GGA-PBE predicts that orthorhombic GeSi₃O₈ (space group Fmm2, orthorhombic) has a ΔE_f of -2.37 eV/atom.

GGA-PBE gives Ca2PbHf3O9 (space group P4/mmm) (on the lattice of Sr2PbHf3O9) a calculated lowest direct bandgap of 2.931 eV.

GGA-PBEsol predicts that tetragonal Sr₂ZnN₂ (space group I4/mmm, tetragonal) (+2% biaxial strain in the (100) plane, other dimensions held) (remark: doubtful) has a static dielectric constant ε_0 of 18.9.

Experiment gives AlP (F-43m) at ambient pressure an electronic permittivity of 7.54. GGA-PBEsol predicts that 2H-aluminum phosphide (at 0.5 GPa) has a lowest q = 0 optical phonon frequency ν_opt (minus sign if imaginary) of 96.82 cm-1 and a mean clamped-ion dielectric constant of 8.402.

SevenNet-0 (machine-learned potential) predicts that a sheet of SnO2 (remark: without LO-TO splitting) has a maximum zone-center phonon frequency (no LO-TO splitting) of 495 cm-1.

PET-MAD-S 1.6 (machine-learned potential) predicts that ZrMoSi2 (space group R-3m) has a lowest q = 0 optical phonon frequency ν_opt (minus sign if imaginary) of 157.8 cm-1.

GGA-PBE gives cubic SrZrO3 (space group Pm-3m) (+3% biaxial strain in the (111) plane) an average electron effective mass of 0.50 m_0.

r2SCAN meta-GGA gives orthorhombic Sn₄C₃Ge (space group Amm2, orthorhombic) a mass per unit volume of 6.370 g/cm³, an average nearest-neighbor distance ⟨d_NN⟩ of 2.261 Å, a cell parameter a of 3.739 Å, a length of lattice vector b of 7.586 Å, a unit-cell parameter c of 10.73 Å and an avg. 1NN shell distance (Sn site) of 2.262 Å.

Measurements on AlN (P63mc) find a volume of 10.43 Å³/atom (diffraction). GGA-PBE predicts that AlN (space group F-43m) has a volume per atom of 10.7 A^3/atom.

GGA-PBE gives tetragonal CaNi₂Ge₂ (space group I4/mmm, tetragonal) a volume per atom of 16.8 A^3/atom.

GGA-PBE gives tetragonal Si₂Sb₂O (space group I4/mmm, tetragonal) a calculated band gap E_g of 0.00 eV.

Experimentally, MgSiO3 (enstatite, Pbca) at ambient pressure has a band gap of 8.8 eV (300 K, normal-incidence specular reflectance). GGA-PBEsol predicts that HT-clinoenstatite magnesium metasilicate (at 2.5 GPa) has a calculated band gap E_g of 4.66 eV.

SevenNet-0 (machine-learned potential) gives CuGaF4 (space group R-3m) a c11 of 88.61 GPa, a c12 of 117.3 GPa, a c13 of 89.46 GPa, a c33 of 129.1 GPa and a c44 of 9.21 GPa.

HSE06 hybrid DFT gives a sheet of W₂Mo₂S₇Se (+2% biaxial strain in its plane) (remark: doubtful) an ionization potential of 5.97 eV.

GLLB-SC gives hexagonal Ba₃SeTe₂ (space group P6̄m2, hexagonal) an average electron effective mass of 0.54 m_0.

Experimentally, ZrC (Fm-3m) has a formation enthalpy of -48.5 kcal/mol (298 K). r2SCAN meta-GGA gives ZrC (space group P63mc) a ΔE_f of -0.50 eV/atom.

DFT-LDA gives AsPTe3 (space group C2/m) (remark: doubtful: it includes the strain energy of another functional's geometry) a ΔE_f of 0.06 eV/atom.

DFT-LDA gives CdCl2-type nickel chloride (space group R3̄m, rhombohedral) a total magnetic moment per atom of 0.67 μ_B/atom.

r2SCAN meta-GGA gives trigonal TaNb₂N₃ (space group P3̄m1, trigonal) a density of states within about 0.2 eV of the Fermi energy of 0.436 states/eV per atom.

MACE-MPA-0 (machine-learned potential) predicts that tetragonal Sr₂CaTi₃O₉ (space group P4/mmm, tetragonal) (at 4.5 GPa) has a volume per atom of 11.8 A^3/atom.

r2SCAN+D3(BJ) gives trigonal ZrSnTe₄ (space group P3̄m1, trigonal) (-0.5% biaxial strain in the (0001) plane) an out-of-plane strain ε_⊥ for the (0001) orientation of 0.449 %.

GGA-PBEsol gives monoclinic Ti₂RuSeS₂ (space group C2, monoclinic) a density of states within about 0.4 eV of the Fermi energy of 0.722 states/eV per atom.

DFT-LDA gives monoclinic Ge₅Si₆C₅ (space group Cm, monoclinic) (at 8 GPa) a cell parameter a of 14.72 Å, a length of lattice vector b of 3.271 Å, a unit-cell parameter c of 11.17 Å, a mass per unit volume of 4.612 g/cm³, an average nearest-neighbor distance ⟨d_NN⟩ of 1.930 Å and a smallest first-neighbour distance of carbon of 1.830 Å.

GGA-PBEsol gives rhombohedral Pb₃CdTe₄ (space group R3̄m, rhombohedral) a mass per unit volume of 8.148 g/cm³, an average nearest-neighbor distance ⟨d_NN⟩ of 3.142 Å, a cell parameter a of 4.483 Å, a unit-cell parameter c of 43.72 Å and an avg. NN distance at the Te site (6 neighbors) of 3.167 Å.

PET-OMAD-S (machine-learned potential) predicts that rhombohedral Pb₃CdSSe₃ (space group R3m, rhombohedral) (-1% biaxial strain in the (0001) plane) has an elastic strain energy of 1.015 meV per atom and an average in-plane stress (σ_xx + σ_yy)/2 (tensile > 0) of -0.621 GPa.

rev-vdW-DF2 predicts that ZrWCB (space group R3m) (+1.5% shear strain between [0001] and [1-100]) has a density of states within about 0.2 eV of the Fermi energy of 0.391 states/eV per atom, an avg. Fermi velocity v_F of 4.610 10⁵ m/s, an elastic strain energy of 1.802 meV per atom and a shear stress σ_s of 3.210 GPa.

In experiments on HfC (B1 NaCl, Fm-3m), the shear modulus is 193 GPa. In experiments on HfC (Fm-3m), the Young's modulus is 428 GPa (nanoindentation). DFT-LDA predicts that zinc blende hafnium carbide has a Voigt–Reuss–Hill shear modulus of 20.22 GPa, a Hill Young's modulus E_H of 58.44 GPa, a c11 of 182.2 GPa, a c12 of 176.2 GPa and a c44 of 53.93 GPa.

In experiments on HgSe (F-43m), the highest zone-centre phonon is 133 cm⁻¹ (90 K, Raman scattering). GGA-PBEsol gives zinc blende mercury selenide (remark: without LO-TO splitting) a maximum zone-center phonon frequency (no LO-TO splitting) of 124 cm-1.

SevenNet-l3i5 (machine-learned potential) predicts that Co3Cu3Al2 (space group R-3m) has a B_0 of 178 GPa.

PET-OMat-S (machine-learned potential) predicts that cubic VSe (vanadium monoselenide) (space group Fm3̄m, cubic) (started as R-3m) (remark: not the ground state) has a ΔE_f of -0.33 eV/atom.

GGA-PBEsol predicts that tetragonal ZrGeO₄ (zirconium germanate) (space group P4/mmm, tetragonal) (remark: doubtful: it includes the strain energy of another functional's geometry) has a ΔE_f of -2.17 eV/atom.

PBEsol0 gives monoclinic Ga₆Se₇ (space group P2₁/m, monoclinic) (at 8 GPa) a calculated lowest direct bandgap of 0.537 eV.